First-principles data

Formula  Space group  System  Functional  Remark  Result  experiment
In<sub>4</sub>Al<sub>2</sub>PAs<sub>5</sub>  P3m1  -  r2SCAN  -  directionally averaged hole effective mass (harmonic mean) 0.175 mₑ; G<sub>H</sub> 33.47 GPa; E<sub>VRH</sub> 85.67 GPa; elastic stiffness c11 112.7 GPa; elastic stiffness c12 45.64 GPa  -
In<sub>3</sub>B<sub>2</sub>SbAs<sub>4</sub>  Imm2  -  MACE-MPA-0 (machine-learned potential)  -  Θ<sub>D</sub> (elastic) 206.7 K  -
C<sub>8</sub>H<sub>12</sub>N<sub>4</sub>  P-1  +2.4% uniaxial strain parallel to [001]  HSE06+D3  -  volume 9.5 Å³/atom  unstrained C8H12N4 (P-1): volume 9.86 Å³/atom (183 K, diffraction)
Fr8ZrTiTe8  Amm2  -  r2SCAN  -  E<sub>f</sub> -1.21 eV atom⁻¹  -
MoSSe  Pm  -  GFN1-xTB (tight binding)  doubtful: it relaxed to a cell whose proportions differ from the given one's by over 8%  volume 19.0 Å³/atom  -
TaVIr<sub>10</sub>  Imm2  -  PET-OMat-S (machine-learned potential)  without LO-TO splitting  top zone-centre optical mode 235 cm⁻¹  -
UNi<sub>2</sub>Al<sub>3</sub>  P6/mmm  -  PBEsol  not the ground state  magnetic moment per atom 0.27 μB/atom  -
La<sub>2</sub>Sn<sub>2</sub>O<sub>7</sub> pyrochlore  -  -3% uniaxial strain parallel to [001]  PBEsol  -  conduction-band effective mass 0.35 mₑ  -